When Ba2H7Re (space group Cm, No. 8) is calculated with HSE06 hybrid DFT (remark: without LO-TO splitting), the highest-frequency Γ mode without LO–TO splitting is 2015 cm^-1.
When Mg3NSb (space group Pm-3m) (on the lattice of Mg3NBi) is calculated with DSH, the calculated Eg^dir is 1.451 eV. In the lab, Mg3NSb (Pm-3m) shows a smallest direct gap of 1.3 eV (film, 295 K, optical absorption onset).
We ran RPA@PBEsol on IrMoNbTi (space group F-43m, No. 216) (remark: doubtful: it includes the strain energy of another functional's geometry) and found that its ΔHf is -0.54 eV/atom.
When MoN3Y (space group Cmcm, No. 63) is calculated with r2SCAN+SOC (remark: doubtful), the hole effective mass (harmonic mean over directions) is 0.757 m_e.
We ran AM05 on YCu2GeSi (space group I4mm) (remark: without LO-TO splitting) and found that its highest-frequency Γ mode without LO–TO splitting is 403 cm^-1.
When K2PtSeS (space group C2/c) is calculated with r2SCAN meta-GGA, the average distance from Se to its 2 nearest neighbors is 2.481 Å and the average distance from S to its 2 nearest neighbors is 2.384 Å.
We ran vdW-DF2 on CCuNTe (space group P63mc, No. 186) and found that its hole effective mass (harmonic mean over directions) is 0.398 m_e.
When Mg2BN2Cl (space group C2/c) is calculated with HSE06+BSE, the refractive index at 589 nm including excitonic effects is 2.004.